Compound  Space group  measured  Method  Calculated band gap [eV]
GeO56Y16Zr15  #166  -  HSE06  4.4
BiCuO2  #11  -  DD-r²SCANH with spin-orbit coupling  1.9
Ba2HgO3  #166  -  evGW0  4.5
ordered Zr0.125Ti1.875SnO6  #5  -  r²SCANh  3.3
Tl2S  R3  band gap 1.12 eV (anti-CdI2-type superstructure, optical absorption)  DD-RSH-CAM with spin-orbit coupling  1.2
Cl6LiMoRb2  #225  -  r²SCAN+U+rVV10  3.4
In2Si2O7  C2/m  -  HSE06  4.8
MgO  F-43m  MgO (Fm-3m): band gap 7.83 eV  HSE06  5.3